Simulation summary

[PET-OMAD-S (machine-learned potential)] HfGe2 (Cmcm), -1.5% uniaxial strain along [100]: volume per atom = 17.3 Å³ per atom; vs measured: unstrained HfGe2 (Cmcm): volume 18.03 Å³/atom (diffraction)